N12-SX run on BaMg2LaFe (P4/mmm) finished: calculated E_gap = 0.00 eV
DFT (PBEsol) run on MnCdNi2 (I4/mmm, no. 139) finished: calculated E_gap = 0.00 eV
DFT-LDA run on CdPb4Se5 (I4/mmm, no. 139), on the lattice of CdSn4Se5 finished: calculated E_gap = 0.00 eV
HSE06 hybrid DFT run on Ca2I3Br (P-3m1) finished: calculated E_gap = 3.64 eV
HSE06 hybrid DFT run on GdYO4 (Cm, no. 8) finished: calculated E_gap = 5.57 eV
DFT-LDA run on InGa3BP5 (R3m) finished: calculated E_gap = 0.19 eV
HSE06+D3(BJ) run on PI5 (P4/nmm, no. 129), at 2 GPa finished: calculated E_gap = 0.00 eV
HSEsol run on Ca2PdPt5Al4 (Cmmm) finished: calculated E_gap = 0.00 eV
TPSSh run on CuTa2O6 (P42/mnm, no. 136) (remark: doubtful) finished: calculated E_gap = 1.41 eV; vs lab value: CuTa2O6 (phase not stated): band gap = 2.4 eV (approximate)
BLYP run on RuTi3Al4 (P4/mmm, no. 123), on the lattice of RuCu3Al4 finished: calculated E_gap = 0.00 eV
DFT (PBEsol) run on FeCo2Ir2ZnGa2 (P-4m2, no. 115) finished: calculated E_gap = 0.00 eV
DFT (PBEsol) run on BaPt2BiSb (P21/m) finished: calculated E_gap = 0.00 eV
HSEsol+SOC run on Nb4Ta3Mo2 (P-3m1) finished: calculated E_gap = 0.00 eV
PBEsol+U run on Eu2H3F (P-3m1, no. 164) (remark: doubtful: so small a gap may close between the k-points) finished: calculated E_gap = 0.08 eV
HSEsol run on AgGaSe2 (Fdd2, no. 43) finished: calculated E_gap = 1.23 eV; vs lab value: AgGaSe2 (I-42d): band gap = 1.76 eV (powder, room-temperature reflectance)
HSE06+D3(BJ) run on C6Cl2N2S4 (P21/c), at 6 GPa finished: calculated E_gap = 0.81 eV